{"compound": "zircon-type lutetium orthovanadate", "system": "start: r²SCAN", "method": "GW (G0W0 from r2SCAN)", "calculated band gap [eV]": 5.1, "lab value": "band gap = 3.87 eV (luminescence excitation spectra)"}
{"compound": "trigonal Mg₃Si₂Se₆", "space_group": "P3̄1c, #163", "method": "HSE06", "calculated least direct gap [eV]": 3.43, "calculated band gap with spin-orbit coupling [eV]": 3.18}
{"compound": "triclinic iron nickel nitride FeNi₇N", "space_group": "P1, #1", "method": "r²SCAN", "density [g/cm³]": 8.61, "energy above competing phases [meV/atom]": 69, "cohesive energy [eV/atom]": 4.66, "states at Fermi level [per eV per atom]": 0.78}
{"compound": "monoclinic titanium dioxide (TiO₂)", "space_group": "C2/m, #12", "method": "r2SCAN+U", "density [g/cm³]": 3.75, "energy above competing phases [meV/atom]": 25, "lab value": "TiO2 (rutile, P42/mnm): density = 4.2 g/cm³ (293 K)"}
{"compound": "tetragonal ReMo₂GeSi₅", "space_group": "I4mm, #107", "method": "r²SCAN", "formation energy [eV per atom]": -0.3}
{"compound": "NaAlO2", "space_group": "P41212", "method": "r²SCAN", "volume [Å³ per atom]": 12}
{"compound": "Ni3GeV4O16", "space_group": "P2/m", "method": "r2SCAN+U", "density [g/cm³]": 4.35, "energy above competing phases [meV/atom]": 68}
{"compound": "hexagonal tantalum molybdenum carbide TaMo₄C₅", "space_group": "P6₃/mmc, #194", "method": "PBEsol", "volume [Å³ per atom]": 10}
{"compound": "monoclinic Rh₄Ga₄Cu₆YLaO₂₄", "space_group": "P2/m, #10", "system": "neutral copper vacancy", "method": "r²SCAN", "change of the net moment by a vacancy [μB]": 2.91}
{"compound": "hexagonal holmium gallium oxide HoGaO₃", "space_group": "P6₃cm, #185", "system": "(112̄0) surface plane", "method": "r²SCAN", "surface energy [J/m²]": 0.9}
{"compound": "Nb3B4", "space_group": "Immm", "system": "(017) surface", "method": "r²SCAN", "surface energy [J/m²]": 3.1}
{"compound": "tetragonal Be₂Ge₃As₂Te", "space_group": "P4̄m2, #115", "method": "HSE06", "calculated band gap [eV]": 1.2}
{"compound": "CrTa2O8", "space_group": "Pnma", "system": "interstitial Ag", "method": "r²SCAN", "binding energy of one added Ag atom [eV]": -0.41, "volume that one added Ag atom takes up [Å³]": -17.8, "change of the cell's net moment with one Ag atom added [μB]": 1}
{"compound": "Li2Sc2Zr5N8", "space_group": "P3m1", "method": "PBEsol", "volume [Å³ per atom]": 11}
{"compound": "epsilon-iron monosilicide", "method": "r²SCAN", "volume [Å³ per atom]": 11}
{"compound": "NiCu2Be2", "space_group": "P4/mmm", "system": "(103) surface", "method": "r²SCAN", "surface energy [J/m²]": 2.2}
{"compound": "TeSe2O6", "space_group": "P21/c", "method": "DD-RSH-CAM", "calculated band gap by DD-RSH-CAM [eV]": 3.80}
{"compound": "monoclinic TiSmO₂N", "space_group": "P2₁, #4", "method": "G0W0 from r2SCAN", "remark": "4f levels left out", "least direct gap by G0W0 from r2SCAN [eV]": 3.16, "excess of the least direct gap over the band gap by G0W0 from r2SCAN [eV]": 0.07}
{"compound": "Cs3Ti8O16", "space_group": "C2/m", "method": "r²SCAN", "mean surface energy of the equilibrium shape [J/m²]": 0.29, "share of the equilibrium shape on its main form of face [%]": 64, "flatness of the equilibrium shape": 4.02, "elongation of the equilibrium shape": 1.64, "sphericity of the equilibrium shape": 0.60, "formation energy of a 5 nm particle [eV per atom]": -3.009}
{"compound": "trigonal dititanium nitride (Ti₂N)", "space_group": "P3̄m1, #164", "method": "r²SCAN", "remark": "the magnetic order is undecided", "net magnetic moment [μB per atom]": 0.1}
{"compound": "tetragonal Nb₁₄Sc₂Ba₅O₂₃F₂", "space_group": "I4/mmm, #139", "method": "r²SCAN", "shear modulus [GPa]": 93, "Young's modulus [GPa]": 234}
{"compound": "orthorhombic Li₂Cs₃GeAsP₂", "space_group": "Cmcm, #63", "method": "rev-vdW-DF2", "volume [Å³ per atom]": 30}
{"compound": "cubic cadmium chromium iridium sulfide Cd₂Cr₃IrS₈", "space_group": "P4₃32, #212", "system": "(100) surface plane", "method": "r²SCAN", "surface energy [J/m²]": 0.9}
{"compound": "brannerite-type magnesium metavanadate", "method": "DD-r2SCANH", "excess of the least direct gap over the band gap by DD-r2SCANH [eV]": 0.01}